Benchmark for CsLu7Se11 (Cmce)

Volume: calculated: DFT-LDA 26.46 Å³/atom; optB88-vdW 28.58 Å³/atom; DFT (PBEsol) 27.51 Å³/atom; B3LYP 30.25 Å³/atom; AM05 28.14 Å³/atom; revPBE 30 Å³/atom; DFT (PBE) 29.05 Å³/atom; HSE06 hybrid DFT 28.98 Å³/atom; optB86b-vdW 28.1 Å³/atom; r2SCAN meta-GGA 28.51 Å³/atom; r2SCAN+D4 28.18 Å³/atom; PBE0 28.96 Å³/atom; BLYP 30.73 Å³/atom; r2SCAN+rVV10 27.93 Å³/atom | lab: 28.19 Å³/atom (293 K, diffraction)